C12H4F4Cl2O2 in P-1, #2
functional: r²SCAN+D3(BJ)
calculated minimum direct energy gap: 1.536 eV

KNaSr2Cl6 in R3, #146
functional: LC-ωPBE
calculated minimum direct energy gap: 12.03 eV

Al2TaNbO8 in Cm, #8, -3% (100) biaxial strain
functional: LDA
calculated minimum direct energy gap: 3.862 eV

Pd2SeS3 in P21, -1.6% biaxial strain in the (001) plane
functional: LDA
remark: doubtful: the gap is so narrow that the bands may be crossed or inverted
calculated minimum direct energy gap: 0.850 eV

C14H12Cl6Si2 in P-1, #2, under 1.5 GPa pressure
functional: r²SCAN+D3(BJ)
calculated minimum direct energy gap: 4.330 eV

RbIF in I4/mmm, #139, in the CsIF lattice
functional: HSE06
calculated minimum direct energy gap: 2.886 eV

C3Te8 in P-1, #2, under 1 GPa pressure
functional: PBEsol+D3
calculated minimum direct energy gap: 0.378 eV

C16H12N8Se2 in P-1, #2
functional: SCAN0
calculated minimum direct energy gap: 3.746 eV

cubic gallium nitride, uniaxial [110] strain of -1.6%
functional: SCAN
calculated minimum direct energy gap: 2.228 eV
experiment: unstrained GaN (cubic, F-43m): band gap 3.23 eV (300 K)

In3P2As in I-4m2
functional: r2SCAN
calculated minimum direct energy gap: 0.682 eV

TiSSe in I212121
functional: r2SCAN
calculated minimum direct energy gap: 1.651 eV

SrBa4Se4S in Immm, #71, in the SrPb4Se4S lattice
functional: PBEsol
calculated minimum direct energy gap: 1.388 eV

C8H2I4O4 in C2/m, #12
functional: HSE06+D3(BJ)
calculated minimum direct energy gap: 3.379 eV

LuInO3 in Cmc2_1, #36
functional: HSE06+D3(BJ)
calculated minimum direct energy gap: 3.092 eV

K2AgAuSe2 in C2/m, #12, in the K2AgAuS2 lattice
functional: DSH
calculated minimum direct energy gap: 3.925 eV

Cd4SSe2Te in I-42m
functional: LAK
calculated minimum direct energy gap: 1.372 eV

Pb2Te3 in C2/c, #15
functional: M06-SX
calculated minimum direct energy gap: 1.060 eV

Sr3CaSe4 in Pm-3m, +3.38% shear strain between [110] and [001]
functional: HSE06@PBE
calculated minimum direct energy gap: 3.006 eV

BaCaGeS4 in P2_1/m, #11, uniaxial ε_[100] = -3%, ε⊥ = 0
functional: GW (G0W0@r²SCAN)
calculated minimum direct energy gap: 4.452 eV

BaLuCuS2Se in Cmcm
functional: HSE06
calculated minimum direct energy gap: 2.164 eV

C8H18N2O4 in C2/m, #12, under 2 GPa pressure
functional: vdW-DF
calculated minimum direct energy gap: 4.877 eV

HfTi2SiO8 in Pmmn
functional: PBEsol
calculated minimum direct energy gap: 1.716 eV

SeOH2 in Pca2_1, #29
functional: HSE06+D3
calculated minimum direct energy gap: 3.488 eV
harmonic mean of the directional hole effective masses: 1.899 m_0

C4Br2F6Te in C2/c, #15, under 6 GPa pressure
functional: HSE06+D3
calculated minimum direct energy gap: 3.211 eV

alpha-germanium selenide in Pnma, #62, -1.5% (001) biaxial strain
functional: rev-vdW-DF2
calculated minimum direct energy gap: 0.848 eV
experiment: unstrained GeSe (Pnma): smallest direct gap 1.15 eV (single crystal, room-temperature absorption)

In3GaP2As2 in Cmm2, #35
functional: GW (G0W0@HSE06)
calculated minimum direct energy gap: 1.161 eV

ScBi3Sb2S9 in P3m1, #156
functional: PBE0
calculated minimum direct energy gap: 1.677 eV

HgMgS2 in R3m
functional: GW (G0W0@PBEsol)
calculated minimum direct energy gap: 1.456 eV

Ba2Au2Te2Se in C2/m, #12, in the Ba2Ag2Te2Se lattice
functional: sX-LDA
calculated minimum direct energy gap: 1.159 eV

C7H5Cl2NO2 in P-1, on the lattice of C7H5Br2NO2
functional: RS-DDH
calculated minimum direct energy gap: 5.292 eV

mercury chromite in I4_1/amd, #141, -1% (100) biaxial strain
functional: HSE06
calculated minimum direct energy gap: 3.280 eV
maximum local spin moment: 2.473 μB
ΔE vs. the undeformed cell: 1.944 meV atom⁻¹
mean in-plane stress σ∥ (positive = tensile): -2.726 GPa
experiment: HgCr2O4 (Fd-3m): ordered moment 1.74 μB (for Cr, assuming a single magnetic phase, at a low temperature, by neutron diffraction, on a polycrystal)

PbS3 in P2_1/m, #11
functional: HSE06
calculated minimum direct energy gap: 0.688 eV